With PBE0, we obtain for LiAgSc2Se3Te (P1) a computed smallest valence-to-conduction band gap at the same k-point of 3.560 eV.
With DD-RSH-CAM, we obtain for rhombohedral ordered In0.5Al0.5P0.75As0.25 (R3m, No. 160) (+2% uniaxial strain along [0001]) a computed smallest valence-to-conduction band gap at the same k-point of 1.555 eV.
Calculations on rhombohedral Ca2LaTaO6 (R-3, No. 148) (-1.6% biaxial strain in the (0001) plane) with hybrid DFT (HSE06) yield a computed smallest valence-to-conduction band gap at the same k-point of 5.531 eV.
With hybrid DFT (HSE06), we obtain for CsCdYF6 (P312) (on the lattice of RbCdYF6) a computed smallest valence-to-conduction band gap at the same k-point of 7.253 eV.
With hybrid DFT (HSE06), we obtain for Au2Al2STeSe2 (C2) a computed smallest valence-to-conduction band gap at the same k-point of 2.094 eV and a mh* (harmonic average over directions) of 0.658 mₑ.
Calculations on trigonal KYS2 (P-3m1, No. 164) (on the lattice of KBiS2) with rMS-RPBEl yield a computed smallest valence-to-conduction band gap at the same k-point of 3.684 eV.
With DFT-PBEsol, we obtain for monoclinic Ga2B2AsP3 (Pm, No. 6) a computed smallest valence-to-conduction band gap at the same k-point of 0.453 eV.
With r2SCAN+rVV10, we obtain for trigonal BeTe (beryllium telluride) (P-3m1, No. 164) a computed smallest valence-to-conduction band gap at the same k-point of 2.979 eV. In the lab, BeTe (F-43m) shows a smallest direct gap of 4.2 eV.
Calculations on rhombohedral MgSnO3 (magnesium metastannate) (R32, No. 155) with GW (G0W0@HSE06) yield a computed smallest valence-to-conduction band gap at the same k-point of 5.011 eV.
Calculations on LiCuP2 (C2/m) with hybrid DFT (HSE06) yield a computed smallest valence-to-conduction band gap at the same k-point of 2.202 eV.
With r2SCAN0, we obtain for rhombohedral Rb2K2BeAsP (R3m, No. 160) a computed smallest valence-to-conduction band gap at the same k-point of 2.417 eV.
Calculations on rutile titania (+1.8% shear strain between [110] and [001]) with DFT-PBEsol yield a computed smallest valence-to-conduction band gap at the same k-point of 1.865 eV. When unstrained TiO2 (rutile, P42/mnm) is measured, the smallest direct gap is 3.2 eV.
Calculations on YNbO4 (P2/c) with evGW0@r2SCAN yield a computed smallest valence-to-conduction band gap at the same k-point of 5.830 eV. As measured, YNbO4 (monoclinic fergusonite, C2/c) has a band gap of 4.56 eV (powder, 300 K, diffuse reflectance).
With GW (G0W0@PBEsol), we obtain for MgCN2 (P63/mmc) a computed smallest valence-to-conduction band gap at the same k-point of 6.244 eV.
Calculations on cubic IrBiTe (P213, No. 198) with DFT-PBEsol yield a computed smallest valence-to-conduction band gap at the same k-point of 0.827 eV.
Calculations on Mg3CdO4 (P3m1) (on the lattice of Mg3ZnO4) with WC yield a computed smallest valence-to-conduction band gap at the same k-point of 1.208 eV.